ZrMo4 (space group R-3m) was studied in r²SCAN (remark: without LO-TO splitting), where its highest optical phonon frequency at Γ equals 249 cm⁻¹.

Experimentally, SiSe2 (bulk chain structure of edge-sharing tetrahedra, Ibam) at ambient pressure has a highest zone-centre phonon of 515 cm⁻¹ (Raman). SiSe2 (space group Ibam) (at 6 GPa) was studied in r2SCAN+D3(BJ) (remark: without LO-TO splitting), where its highest optical phonon frequency at Γ equals 522 cm⁻¹.